Calculated properties

bismuth-IV, [010] axis strained uniaxially by -2%; HSE06 hybrid DFT; calculated band gap 0.00 eV; vs experimental value: Bi (phase not stated): band gap 0.8 eV (monolayer, planar honeycomb bonded to SiC(0001), topologically nontrivial gap)
C12H14N4O6Cd (P-1); HSE06+D3(BJ); calculated band gap 3.99 eV
InTaO4 (Cmcm), -2.4% biaxial strain in the (001) plane, other dimensions held; M06-SX; calculated band gap 5.13 eV
Hf$_6$InPbZn$_4$ (I4/mmm, No. 139); HSE06 hybrid DFT; calculated band gap 0.00 eV
HfZrSbAs (P-3m1); HSE06 hybrid DFT; calculated band gap 0.00 eV
ClMgSbTe$_2$ (C2/m, No. 12); mBEEF; calculated band gap 1.58 eV
Mo$_2$Te$_8$TiW (Imm2, No. 44), [010] axis strained uniaxially by +2.4%; DFT-LDA; calculated band gap 0.00 eV
Fe$_4$HfZr (F$\bar{4}$3m, No. 216), [001] axis strained uniaxially by -2%; HSE06 hybrid DFT; calculated band gap 0.00 eV
Al$_4$Fe$_7$In (P$\bar{3}$m1, No. 164); HISS; calculated band gap 0.00 eV
Al$_2$InP$_2$Sb (Cm, No. 8); DD-r2SCANH; calculated band gap 1.85 eV
Rh4P4Se3S (R3); r2SCAN meta-GGA; calculated band gap 1.41 eV
double perovskite tricalcium tungstate, +1.5% (100) biaxial strain, out-of-plane dimension fixed; HSE06 hybrid DFT; calculated band gap 4.67 eV; vs experimental value: unstrained Ca3WO6 (P21/c): band gap 3.6 eV (powder, diffuse reflectance)